Simulation summary

Task: estimate the SevenNet-l3i5 (machine-learned potential) result for scandium aluminate (ScAlO3) (#155).
Answer: cell volume per atom 10 A^3/atom
As measured, ScAlO3 (Pnma) has a volume of 9.30 Å³/atom (293 K, diffraction).

Task: estimate the PBE result for the rocksalt gadolinium antimonide(001) surface (slab thickness = 15.3 Å).
Answer: work function 4.1 eV

Q: What does MACE-MPA-0 (machine-learned potential) give for a neutral vacant barium site (VBa) (8-fold site) in Ba3GeO5 (#140) (36-atom cell, μi = μi(pure element))?
A: The ΔEf is 5.6 eV.

Task: estimate the r2SCAN result for the (010) surface of TiGeSi (Fdd2) (8.6 Å film).
Answer: surface formation energy 1.8 J/m²

Q: What does PBEsol give for rocksalt zirconium nitride (#225)?
A: The average DOS within approximately ±0.4 eV of the Fermi level is 0.314 states/eV per atom.

Task: estimate the SevenNet-0 (machine-learned potential) result for a neutral interstitial boron atom (B_i) in δ-hafnium nitride (32-atom cell, N-rich growth conditions).
Answer: ΔEf 2.9 eV

Task: estimate the PBE result for the BaZn2Ga2(100) surface (#129) (slab thickness = 9.0 Å).
Answer: work function 3.4 eV

Task: estimate the PBE+D3(BJ) result for a sheet of HfSSe (P2/m) (3 layers).
Answer: EA 5.2 eV

Q: What does r2SCAN+D3(BJ) give for a sheet of SbGaSe2Te (C2/m) (2 layers) (remark: doubtful: the cells may differ in a second way, such as a distortion that only some of them made, so their differences needn't come from the stated change)?
A: The cleavage energy is -0.3 J/m².

Q: What does PBE+D3(BJ) give for YTaSe3S3 (#6)?
A: The ΔHf is -1.0 eV per atom.

Task: estimate the PBE result for the (11-20) surface of In2CN (R-3m) (8.4 Å film).
Answer: work function 4.5 eV

Task: estimate the MACE-MPA-0 (machine-learned potential) result for the TiNbSi4(110) surface (#22) (slab thickness = 4.1 Å).
Answer: surface formation energy 1.9 J/m²

Q: What does PBE+D3(BJ) give for HfZrSn2S8 (#6)?
A: The hole effective mass mh* harmonically averaged over directions is 0.595 m_e.

Task: estimate the PBEsol+U result for a neutral iron interstitial (Fe_i) in barium monoferrite (BaFe2S4) (supercell of 28 atoms).
Answer: total spin magnetic moment of the cell 2.006 μB and largest atomic spin magnetic moment 3.530 μB

Q: What does GLLB-SC give for a 2D sheet of SnPtS2Se2 (#6) (2-layer-thick film) (remark: doubtful)?
A: The electron effective mass m* is 0.96 m_e.

Q: What does PBE give for In substituting for Si in HfSiC2 (R3m) (14.3% In)?
A: The a-axis length is 3.359 Å, the c is 16.78 Å, the average nearest-neighbor distance at the 4-coordinate dopant site is 2.317 Å and the volume change per atom is 2.884 %.